Simulation summary

Crystal, Symmetry, System, experiment, Method, Remark, Result
Re3Se4Cl, "P-1, triclinic", "two-dimensional crystal, 2 layers", -, DFT-LDA, -, electron affinity χ 5.42 eV
WGe2 (110), "I4/mmm, tetragonal", 7.0 Å film, -, GGA-PBEsol, -, average distance from each atom to its closest neighbor 2.576 Å; slab thickness between the outermost nuclei 4.929 Å; shortest nearest-neighbor distance 2.538 Å
ordered AlP0.6As0.4, "R3m, rhombohedral", "neutral P-on-As antisite (site 2 of 2), 30-atom cell", -, GGA-PBEsol, -, average nearest-neighbor outward relaxation at the defect site -0.062 Å; greatest distance moved by any host atom 0.064 Å
ordered Sn0.25Si0.75 (11-20), "P3m1, trigonal", "8.0 Å film, hydrogen-capped", -, HSEsol, -, "calculated direct gap E_g,dir 2.479 eV"
rhombohedral BaTiO3, -, -, "a = 5.655, c = 6.953 Å (diffraction)", GGA-PBE, -, lattice parameter a 5.740 Å; unit-cell edge length c 7.087 Å
WSSe, "P-3m1, trigonal", "two-dimensional crystal, 1 layer", -, GGA-PBEsol, doubtful, ionization energy 5.70 eV
GeSe2, "Fdd2, orthorhombic", -, GeSe2 (phase not stated): formation enthalpy = -90 kJ/mol (298 K), GGA-PBE, doubtful: it includes the strain energy of another functional's geometry, heat of formation -0.22 eV/atom
SiC, C2/m, "(100) surface, 19.9 Å film", SiC (phase not stated): mean surface energy = 2.8 J/m² (ceramic), r2SCAN+D3(BJ), -, surface energy γ 1.66 J m-2